First-principles data

Formula, Symmetry, Case, Theory, Average volume per atom [Å^3/atom], experimental value
rhombohedral CO2, R-3c, at a pressure of 2 GPa, rVV10, 12.3, "CO2 (Pa-3) at ambient pressure: volume 14.82 Å³/atom (150 K, diffraction)"